First-principles data

Li3Sr2PaSe6 (space group C2/m) by r2SCAN+rVV10 → volume 25.4 Å³ per atom
NiCuP (space group F-43m) by r2SCAN → Ni 3d orbital occupancy per atom 8.9, occupied Ni 3d band center relative to the Fermi level -2.18 eV, Cu 3d orbital occupancy per atom 9.6, occupied Cu 3d band center relative to the Fermi level -3.81 eV, P 3p orbital occupancy per atom 4.1, occupied P 3p band center relative to the Fermi level -5.19 eV
Pd5InGe (space group P4/mmm) by r2SCAN → absorption cross section per unit volume of a small sphere in water from 400 to 700 nm 18 μm²/μm³, absorption cross section per unit volume of a small sphere in water from 700 to 1350 nm 4.6 μm²/μm³
Rb3Ce2NdS6 (space group C2/m) by r2SCAN+rVV10 (remark: 4f levels left out) → calculated smallest direct gap 0.77 eV
ScPtCuAl (space group F-43m) by r2SCAN → density of electronic states at εF 0.43 per eV per atom
Cs5FeO4 (space group P21/c) by r2SCAN+U+rVV10 → energy above hull (E_hull) 0.0 meV per atom, mass per unit volume 5.15 g/cc
AgGaTe2 (space group I-42d) by r2SCAN+rVV10 → bandgap pressure coefficient αP 72.5 meV/GPa, calculated V(dE_g/dV) -3.58 eV, calculated direct band gap deformation potential ∂Eg,dir/∂ln V -3.58 eV, B 49.4 GPa [experiment: bulk modulus = 41.2 GPa (by x-ray diffraction under pressure, on a powder)]
RbCu2HgCl6 (space group P-1) by r2SCAN+U+rVV10 → shortest Cu–Cl bond length 2.24 Å, shortest Hg–Cl bond length 2.30 Å, shortest Rb–Cl bond length 3.24 Å
Ba4IrO6 (space group R-3c) by r2SCAN → maximum sphere-projected spin moment 0.46 μ_B, E(best non-AM order) − E(best AM order) -3.5 meV per magnetic atom
NbCoRu (space group P63/mmc) by r2SCAN → ε2^inter(3 eV) 34, ε2^inter(5 eV) 12
α′H-Ca2SiO4 by r2SCAN shifted to the HSE06 gap → threshold energy for direct absorption of 1 per micrometer 6.71 eV, calculated absorption onset energy minus bandgap 0.52 eV, threshold energy for direct absorption of 10 per micrometer 7.41 eV, 589 nm absorption coefficient due to k-conserving transitions 0.00 per μm, photovoltaic efficiency limit of a 0.5 μm film from direct optical transitions 0.0 %
SbBrO2F6 (space group P2/c) by r2SCAN+rVV10 → calculated electronic band gap 2.51 eV
NdFe2Ge2 (space group I4/mmm) by r2SCAN → second-order elastic constant C11 169 GPa, second-order elastic constant C12 83.5 GPa, second-order elastic constant C13 69.4 GPa, second-order elastic constant C33 178 GPa, second-order elastic constant C44 50.3 GPa, second-order elastic constant C66 81.3 GPa
BaFeTeO6 (space group P312) by r2SCAN+U shifted to the HSE06 gap → RI (long-wavelength limit) 2.15, optical permittivity ε_opt 4.64, index of refraction n for 589 nm light 2.08, zero-frequency electronic birefringence Δn(0) 0.361, 589 nm birefringence 1.479, threshold energy for direct absorption of 1 per micrometer 1.60 eV
La6SiP2Se3 (space group C2/m) by r2SCAN+rVV10 → ε2^inter(3 eV) 7.1, ε2^inter(5 eV) 7.7
Rb2NaIrO6 (space group Fm-3m) by HSE06 → calculated smallest direct gap 1.37 eV, calculated SOC-corrected band gap 1.29 eV, calculated smallest direct gap including spin–orbit coupling (SOC) 1.32 eV
ThFe4Sb12 (space group Im-3) by r2SCAN → energy above hull (E_hull) 66 meV per atom, cohesion energy 3.34 eV/atom, mass per unit volume 8.43 g/cc, formation energy per atom including spin-orbit coupling -0.092 eV/atom
Y5NiPb3 (space group P63/mcm) by r2SCAN → second-order elastic constant C11 129 GPa, second-order elastic constant C12 46.3 GPa, second-order elastic constant C13 36.2 GPa, second-order elastic constant C33 85.8 GPa, second-order elastic constant C44 35.1 GPa
C16H10BrNO4 (space group P-1) by r2SCAN+rVV10 → volume 10.4 Å³ per atom
BiScO3 (space group R3m) by r2SCAN → energy above hull (E_hull) 47 meV per atom, cohesion energy 5.49 eV/atom, mass per unit volume 6.83 g/cc, formation energy per atom including spin-orbit coupling -2.443 eV/atom
Ca5MnN5 (space group Pbcm) by r2SCAN shifted to the HSE06 gap → RI (long-wavelength limit) 2.42, optical permittivity ε_opt 5.87, index of refraction n for 589 nm light 2.69, zero-frequency electronic birefringence Δn(0) 0.078, 589 nm birefringence 0.173, threshold energy for direct absorption of 1 per micrometer 2.36 eV
Ag2CuCdCl6 (space group P1) by r2SCAN → magnetic moment per atom 0.00 μB/atom
DyNi2B2C (space group I4/mmm) by r2SCAN → shortest B–C bond length 1.49 Å, shortest Ni–B bond length 2.07 Å, shortest Dy–C bond length 2.49 Å
CuIn5S8 (space group C2) by r2SCAN → energy separation between the two highest valence bands 0.00 eV
BaLa2In3 (space group P4/mmm) by r2SCAN → ε1 at 633 nm -5.0, imaginary part of the dielectric function at 633 nm 22
ordered OsAs1.5P0.5 (space group Pm) by r2SCAN shifted to the HSE06 gap → calculated absorption onset energy minus bandgap 0.40 eV, threshold energy for direct absorption of 10 per micrometer 1.96 eV, 589 nm absorption coefficient due to k-conserving transitions 14 per μm, photovoltaic efficiency limit of a 0.5 μm film from direct optical transitions 20.6 %
ordered K2.5Na0.5OBr (space group Amm2) by HSE06 → calculated electronic band gap 2.50 eV
La2SF4 (space group R-3m) by r2SCAN → mean Bader atomic volume of lanthanum 18.0 Å3, mean Bader atomic volume of sulfur 29.1 Å3, mean Bader atomic volume of fluorine 12.1 Å3
Ag5Te3 (space group I4/mcm) by r2SCAN+rVV10 → reflectivity (450 nm) 43 %, reflectivity (550 nm) 43 %, reflectivity (633 nm) 41 %, reflectivity (650 nm) 41 %
Ni2B (space group Fddd) by r2SCAN → ε2^inter(3 eV) 11, ε2^inter(5 eV) 7.7
Zr3VF15 (space group R-3c) by r2SCAN+U → effective hole mass parallel to the ab plane 45 m₀
Ti3Zn3C (space group Fd-3m) by r2SCAN → shortest Ti–C bond length 2.14 Å, shortest Zn–Zn distance 2.49 Å